Computed values

Crystal	Symmetry	Case	Functional	Remark	Result	lab value
cubic KI	Pm$\bar{3}$m	(110) face, 12.3 Å film	PBE	-	surface energy γ 0.12 J/m^2	KI (Fm-3m): surface energy = 0.139 J/m² ((001) face, extrapolated to 0 K, cleavage or contact angle)
rocksalt AgCl	-	(001) face, 16.3 Å film	r2SCAN	-	theoretical minimum direct band gap 2.750 eV	bulk AgCl (Fm-3m): smallest direct gap = 5.1 eV (roughly, at an unstated temperature, from the absorption edge)
tetragonal TiAu$_4$	I4/m	titanium-site vanadium, 25% V	PBEsol	-	cell length a 6.478 Å; lattice parameter c 3.978 Å; mean dopant–neighbour distance over the 12 closest atoms 2.857 Å; relative change in volume per atom -0.185 %	-
trigonal AuCuSb$_2$	P$\bar{3}$m1	(10$\bar{1}$0) face, 11.3 Å film	PBE	-	density of states within about 0.2 eV of the Fermi energy 0.313 states/eV per atom	-
tetragonal InGa$_2$N$_3$	I$\bar{4}$m2	gallium-site tin, under +2% of biaxial strain in the (001) plane (on the ordered crystal's own axes), 1 in 10	PBEsol	-	ΔE$_{sub}$ 1.73 eV	-
monoclinic MgV$_2$O$_6$	C2/m	(110) face, 12.7 Å film	PBE+U	-	IP 7.09 eV	-
KBiS$_2$	-	thin (11$\bar{2}$0)-oriented layer, about 10 Å thick, with Ag for the outermost K	r2SCAN	-	theoretical energy gap 1.03 eV	-
monoclinic WMoSe$_4$	Cm	two-dimensional (2D) nanosheet, 2 layers	PBE+D3(BJ)	-	cleaving energy 0.59 J/m^2	-
rhombohedral CdMgSSe	R3m	-	SevenNet-l3i5+D3(BJ) (machine-learned potential)	-	cell volume per atom 25.5 Å³ per atom	-
Bh CoPt	P-6m2	(11-20) surface, 5.4 Å film	LDA	-	workfunction 5.33 eV	-
YPtSb	F-43m	-	PET-OMAD-S (machine-learned potential)	-	ΔH$_f$ -1.23 eV/atom	-
rock-salt CsCl	Fm-3m	Ba substituting for Cs, 1 in 16	r2SCAN	-	cell length a 6.968 Å; mean dopant–neighbour distance over the 6 closest atoms 3.139 Å; relative change in volume per atom -1.742 %	-
fluorite-type NiSi$_2$	-	(111) face, 18.7 Å film	RPBE	doubtful: it includes the strain energy of another functional's geometry	surface energy γ 0.98 J/m^2	-
BN	P-6m2	sheet, 4 layers	PBE	doubtful	IP 5.86 eV	-
Ga3PAsSb	Cm	(010) surface, 8.1 Å film	PET-OMAD-S (machine-learned potential)	-	surface energy γ 0.62 J/m^2	-
rhombohedral GeSb$_2$Se$_2$Te$_2$	R3m	neutral missing antimony atom (next to 6 Se), 28-atom cell	rVV10	-	mean outward displacement of first-shell atoms from the defect site 0.065 Å; largest displacement of a host atom 0.392 Å	-